Simulation summary

Task: estimate the r2SCAN+rVV10 result for orthorhombic Zn₄AuNi₃Sr₂ in Amm2 (remark: doubtful).
Answer: ΔH_mix relative to SrAu₂Zn₂ (I4/mmm) and SrNi₂Zn₂ (I4/mmm) -5.270 meV atom⁻¹

Q: What does DFT-PBEsol give for cubic BN (+2% [001] uniaxial strain, lateral dimensions fixed)?
A: The minimum optical phonon frequency ω_min at the Γ point (imaginary modes negative) is 1014 cm⁻¹, the ⟨ε_∞⟩ is 4.654, the n_avg (long-wavelength limit, mean over directions) is 2.157 and the double refraction (n_e − n_o) is 0.022.
When unstrained BN (cubic, F-43m) is measured, the electronic permittivity is 4.5 (300 K). When unstrained BN (hexagonal layered (hBN), P63/mmc) is measured, the size of the birefringence is 0.9 (single crystal, at 250 nm, optically negative, imaging spectroscopic ellipsometry). When unstrained BN (zincblende, F-43m) is measured, the refractive index is 2.1 (300 K).

Q: What does HSE12s give for tetragonal AgRh₂Zr in P4/mmm?
A: The computed energy band gap is 0.0 eV.

Q: What does DFT-PBEsol give for orthorhombic TiSi₃O₈ in Pmmm (remark: without LO-TO splitting)?
A: The highest Γ-point phonon frequency is 917 cm⁻¹.